Formula; Symmetry; System; Theory; Result; experiment
Gd2Mo2O7; I4_1/a; -; r2SCAN+U; incompressibility 194 GPa; Gd2Mo2O7 (Fd-3m): bulk modulus = 151.8 GPa (powder, 295 K, synchrotron XRD in a diamond anvil cell)
Sr3CaGe8; R32; (12-32) facet; r²SCAN; surface energy γ 0.7 J/m²; -
NbNiAs2; Pnma; -; anisotropic Eliashberg theory in r2SCAN; Tc (anisotropic Eliashberg, r2SCAN, any SOC correction included) 0.0 K; -
LuAsO4; I4_1/amd; -; Boltzmann equation in r2SCAN; "ratio of coherence conductivity κc to total lattice thermal conductivity κL at room temperature (BTE with the r2SCAN functional) 2.99 %; κph anisotropy ratio (max/min, 300 K, r2SCAN-BTE) 1.28; lowest directional κL at room temperature (r2SCAN, phonon BTE) 9.74 W m-1 K-1; mean phonon Γ/ω at room temperature (r2SCAN BTE) 1.39 %; average κL (r2SCAN, 300 K) 10.65 W m-1 K-1"; -
Y4PtIn; F-43m; -; r2SCAN, from the Fermi surface; mean intraband plasma frequency 1.46 eV; -
alpha-As2Se3; -; -; r2SCAN+rVV10; net magnetization 0.0 μB per atom; -
Ca3MoO6; R-3; -; DD-r2SCANH with spin-orbit coupling; calculated Eg 5.0 eV; -
SrCu3Se3; R-3; -; HSE; calculated Eg 0.0 eV; -